Calculated properties

Formula, Space group, System, Method, Remark, Computed band gap [eV], experiment
InGaS3, R3m, start: HSE06, G0W0 from HSE06 with spin-orbit coupling, -, 2.5, InGaS3 (P61): band gap = 2.73 eV (imaging spectroscopic ellipsometry)
TlIn3I2Br2, P21/m, -, HSE, -, 1.7, -
barium hexagallate, P63mc, -, HSE, -, 4.1, -
Li2Tm3PS4, P3m1, -, r²SCAN, 4f levels left out, 1.2, -
CuInSn2P4, I-4, -, HSE, -, 1.0, -
NaNbBr3Cl5, P1, -, r2SCAN+rVV10, -, 1.6, -
Rb2BiH, Pnma, -, G0W0 with spin-orbit coupling, -, 1.7, -
M'-type yttrium tantalate, -, -, HSE, -, 5.8, "optical gap = 5.1 eV (at an unstated temperature, from absorption and luminescence, on a powder)"
CaGa2Cl6, R-3, -, HSE, -, 5.0, -
AgSbS2, C2/c, -, r2SCAN+rVV10, -, 0.6, AgSbS2 (phase not stated): band gap = 1.73 eV
NaPdGa, Pnma, -, r²SCAN, -, 0.0, -
LiBeSb, F-43m, -, r2SCAN+rVV10, -, 1.3, -